Simulation summary

GaBiSe2Te in P3m1 / LDA / calculated band-gap energy 0.00 eV
MgCdSeTe in P3m1 / GW (G0W0 from r²SCAN) / calculated band-gap energy 2.21 eV
VCo in Pm-3m, +3% uniaxial deformation along [111], cell otherwise fixed / HSE03 / calculated band-gap energy 0.00 eV
Co3PtNi2 in I41/amd / PBEsol+DMFT / calculated band-gap energy 0.00 eV
Cu3Ag in I4/mmm / r²SCAN+SOC / calculated band-gap energy 0.00 eV
Sn6H14O5 in C2, pressure: 3 GPa / HISS / calculated band-gap energy 2.47 eV
V5Te4 in I4/m, [001], [110] shear strain component = +1.5% / PBEsol / calculated band-gap energy 0.00 eV
C18H15BrF3NO in P1 / TASK / calculated band-gap energy 4.33 eV
SnZrO3 in P4mm, under uniaxial strain of -0.5% in the [110] direction / r²SCAN / calculated band-gap energy 1.61 eV
fergusonite GdNbO4 / DD-PBE0 (remark: doubtful: the k-points may have missed a band edge, or a crossing of bands) / calculated band-gap energy 5.40 eV; vs experiment: band gap 4.93 eV (monoclinic fergusonite, powder, UV-vis diffuse reflectance)
In2PbZnCl6 in R-3 / MS2 / calculated band-gap energy 2.66 eV
NbSbTe in P4/nmm, using the PuSbTe cell parameters / HSE06 / calculated band-gap energy 0.00 eV
ScSb3Se6 in R-3m, under biaxial strain of +1% in the (0001) plane / r²SCAN+rVV10 (remark: doubtful) / calculated band-gap energy 0.16 eV
SnBi2HfO6 in R3 / r²SCANh / calculated band-gap energy 2.45 eV
HfTi2Mo2N5 in R3m / HSE06 / calculated band-gap energy 0.00 eV
BaMg2LaCo in P4/mmm / HSE06 / calculated band-gap energy 0.00 eV